CdCl2-type nickel iodide, 2D form, number of layers: 1; DFT (PBEsol) (remark: not the ground state); ionization potential (IP): 5.1 eV
4H-tin disulfide (space group P6₃mc), 2D form, 2L; PBE+D3(BJ); electron affinity: 5.3 eV; vs experimental value: SnS2 (P-3m1): electron affinity = 4.16 eV (single crystal, 300 K, slight surface contamination, possible band bending, XPS and IPES)
(001) MnP-type nickel monosilicide surface, d_slab = 11.3 Å; DFT (PBE); theoretical bandgap energy: 0.0 eV; vs experimental value: bulk NiSi (Pnma): band gap = 0 eV (a metal, no gap)
InAl₃O₆ (space group R3); HSE06 hybrid DFT; theoretical bandgap energy: 5.5 eV
GeSSe (space group P2/m), 2D form, number of layers: 1; PBE+D3; ionization potential (IP): 5.6 eV
Nb₄InC₃ (space group P6₃/mmc); MACE-MPA-0 (machine-learned potential); Hill shear modulus: 114.5 GPa; Hill-averaged Young's modulus: 293.9 GPa; C11: 392.5 GPa; C12: 149.2 GPa; C13: 153.4 GPa; C33: 341.2 GPa
Sr2MnFeO6 (space group Fm-3m); DFT (PBE); DOS within ~0.4 eV of EF: 0.351 states/eV per atom; degree of spin polarisation around EF: 25.97 %; maximum local spin moment: 2.929 μ_B
WMoO₄ (space group P6̄m2), neutral point defect Wᵢ, 24-atom supercell; PBE+D3(BJ) (remark: doubtful: the moment doesn't fit the electron count, so bands are partly filled on this k-mesh); total spin magnetic moment of the cell: 3.844 μ_B; maximum local spin moment: 1.914 μ_B
Pd2Cu3 (space group P4/mmm), Au substituting for Cu (site 2 of 4), 16.7% Au; DFT-LDA; lattice constant a: 2.927 Å; lattice parameter c: 15.01 Å; mean distance between the dopant and its 8 nearest neighbours: 2.759 Å; relative change in volume per atom: 4.575 %
GaSe (gallium selenide) (space group C2/m), 2D form, 3L; rev-vdW-DF2; directionally averaged hole effective mass (harmonic mean): 1.108 m_0
(100) Pb₅S₄Se surface (space group C2/m), d_slab = 12.3 Å; PW91; ionization potential (IP): 4.9 eV
(100) rutile-type palladium(II) fluoride surface, d_slab = 7.2 Å; DFT (PBEsol); surface formation energy: 0.5 J m-2
orthorhombic germanium monosulfide (space group Pnma), 2D form, 2L; HSE06@PBE; theoretical bandgap energy: 2.1 eV; vs experimental value: GeS (Pnma): band gap = 1.6 eV (nanostructure, 60 layers, absorption edge)
SnGeS₄, neutral point defect V_S in a sheet, 24-atom supercell; DFT (PBE) (remark: doubtful); electron affinity: 5.3 eV
(110) Co₂CdSi surface (space group P4/mmm), d_slab = 7.9 Å; SevenNet-0 (machine-learned potential); surface formation energy: 1.3 J m-2
(100) AlGaN₂ surface (space group P4̄m2), d_slab = 7.9 Å; r2SCAN meta-GGA; average distance from each atom to its closest neighbor: 1.866 Å; slab thickness between the outermost nuclei: 6.316 Å; shortest nearest-neighbor distance: 1.784 Å